Computed values

| crystal | space group | case | expt. | functional | result |
|---|---|---|---|---|---|
| Zr$_{2}$IrNi$_{3}$Si$_{4}$ | P$\bar{4}$m2, tetragonal | - | - | MN15-L | density of electronic states g(E) within roughly 0.2 eV on either side of the Fermi level 0.377 states/eV per atom |
| Ti$_{10}$Mn$_{8}$FeCo | I4/mmm, tetragonal | - | - | MACE-MPA-0 (machine-learned potential) | shear modulus (VRH average) 72.70 GPa; E$_{VRH}$ 190.9 GPa; single-crystal elastic constant C11 261.5 GPa; single-crystal elastic constant C12 152.4 GPa; single-crystal elastic constant C13 97.80 GPa; single-crystal elastic constant C33 309.6 GPa |
| Ir2BC | P-6m2 | - | - | GGA-PBEsol | density of electronic states g(E) within roughly 0.4 eV on either side of the Fermi level 0.442 states/eV per atom |
| Ta$_{7}$Co$_{6}$ mu phase | - | +1% uniaxial strain parallel to [0001] | - | GGA-PBEsol | average volume per atom 14.0 Å3/atom |
| V$_{2}$PdAg | P4/mmm, tetragonal | - | - | r²SCAN | single-crystal elastic constant C13 131.8 GPa; single-crystal elastic constant C33 274.7 GPa; single-crystal elastic constant C44 105.6 GPa; Poisson's ratio (Voigt–Reuss–Hill average) 0.319 |
| La$_{3}$Al$_{2}$In$_{4}$ | C2/m, monoclinic | - | - | HSEsol | average volume per atom 26.0 Å3/atom |
| Sr2Te3 | P-1 | - | - | r²SCAN | m$_{e}$* 0.22 m_e |
| stannite Cu2HgSiTe4 | I-42m | +2% uniaxial strain along [100] | - | r²SCAN50 | calculated band-gap energy 2.89 eV |
| Zr$_{2}$TaC$_{2}$ | C2/c, monoclinic | - | - | r²SCAN | average volume per atom 14.8 Å3/atom |
| ordered HfZrMo$_{0.75}$W$_{0.25}$Ir | P$\bar{4}$3m, cubic | +1.5% biaxial strain parallel to (001) | - | r²SCAN-L | density of electronic states g(E) within roughly 0.4 eV on either side of the Fermi level 0.834 states/eV per atom |
| SnGa4S7 | Pc | +1% biaxial strain in the (001) plane | unstrained SnGa4S7 (Pc): volume 22.91 Å³/atom (293 K, diffraction) | r²SCAN | average volume per atom 23.8 Å3/atom |
| CdSbP | C2, monoclinic | - | - | GGA-PBEsol | average volume per atom 25.6 Å3/atom |
| Ti2NbVSi4 | Pmmm | - | - | vdW-DF2 | average volume per atom 15.6 Å3/atom |
| La$_{7}$YO$_{12}$ | Pm, monoclinic | - | - | PET-OMat-S (machine-learned potential) | average volume per atom 15.8 Å3/atom |
| ordered In$_{0.75}$Ga$_{0.25}$As | I4/mmm, tetragonal | +1.6% biaxial strain parallel to (001) | - | r²SCAN | average volume per atom 22.6 Å3/atom |
| Sn$_{3}$PbTe$_{4}$ | Pm$\bar{3}$m, cubic | - | - | MACE-MPA-0 (machine-learned potential) | formation energy per atom -0.34 eV atom⁻¹ |
| CoRuAl | I4mm | - | - | DFT-LDA | orbital part of the moment on the most strongly magnetic element 0.035 Bohr magnetons |
| Hg3GeS2Se2 | Cmmm | - | - | PET-OMat-S (machine-learned potential) | lowest optical phonon frequency at Γ (imaginary shown as negative) -81.90 cm-1 |
| Ba$_{2}$Au$_{4}$CuGe$_{3}$ | P$\bar{4}$m2, tetragonal | - | - | GGA-PBEsol | formation energy per atom -0.50 eV atom⁻¹ |
| Si7C | Pm | at 5 GPa | - | GGA-PBEsol | density of electronic states g(E) within roughly 0.2 eV on either side of the Fermi level 0.111 states/eV per atom |
| KMn3O6 | C2/m | - | - | CHGNet 0.3.0 (machine-learned potential) | average volume per atom 14.9 Å3/atom |
| PtSe2 | R-3m | - | - | r²SCAN+rVV10 | formation energy per atom -0.44 eV atom⁻¹ |
| ordered Sc$_{0.25}$In$_{0.5}$Al$_{0.25}$N | I4/mmm, tetragonal | - | - | RPA@r²SCAN | formation energy per atom -0.67 eV atom⁻¹ |
| 8H-carborundum | - | -0.8% biaxial strain parallel to (11$\bar{2}$0) | unstrained SiC (phase not stated): electron mass 0.6 m_e | TASK | m$_{e}$* 0.35 m_e |